Calculated properties

| Compound | Symmetry | Case | Theory | Remark | Highest Γ-point phonon frequency [1/cm] | experiment |
|---|---|---|---|---|---|---|
| CoIn2Cu | P4/mmm | - | HSE12s | not the ground state; doubtful: it relaxed to a cell whose proportions differ from the given one's by over 8%; without LO-TO splitting | 172 | - |
| monoclinic SrW2O6 | C2/m, #12 | biaxially strained by -1.5% in the (001) plane, cell otherwise fixed | PBEsol | without LO-TO splitting | 777 | - |
| Hf2ZnGa | Amm2 | - | PBEsol | without LO-TO splitting | 248 | - |
| rhombohedral In5Al3Sb8 | R3m, #160 | - | PBEsol | without LO-TO splitting | 314 | - |
| monoclinic Rh3Cu6InSn2 | C2/m, #12 | +4.5% [010]/[100] shear strain | r2SCAN | without LO-TO splitting | 236 | - |
| tetragonal ZrPd3 | I4/mmm, #139 | - | PET-OMAD-S (machine-learned potential) | without LO-TO splitting | 182 | - |
| SnS2 | R-3m | - | r2SCAN+D3(BJ) | without LO-TO splitting | 362 | SnS2 (P-3m1): highest zone-centre phonon = 339 cm⁻¹ (single crystal, room-temperature far-infrared reflectivity) |
| monoclinic Sr2Ge4Te5S | C2/m, #12 | - | r2SCAN | without LO-TO splitting | 281 | - |
| Ca6ZrSe8 | Fm-3m | - | PET-OMAD-S (machine-learned potential) | without LO-TO splitting | 255 | - |
| trigonal Cd2HgS2Te | P3m1, #156 | - | BEEF-vdW | without LO-TO splitting | 266 | - |
| trigonal SrSn2Te3 | P-3m1, #164 | - | HSE06 | without LO-TO splitting | 143 | - |
| In4Ga3As7 | R3m | - | PET-OMAD-S (machine-learned potential) | without LO-TO splitting | 254 | - |